Simulation summary

GaBO2Te [C2] | DFT (r2SCAN) | formation energy: -1.67 eV/atom
F₅Hg₃OTa [P1] | hybrid DFT (HSE06) | calculated Eg: 2.68 eV
SiOTe [Cmc21] | r2SCAN+rVV10 | calculated Eg: 2.24 eV
m-Ag₂Mo₂O₇ | hybrid DFT (HSE06) | calculated Eg: 3.20 eV; vs experiment: Ag2Mo2O7 (P-1): band gap = 2.63 eV (diffuse reflectance)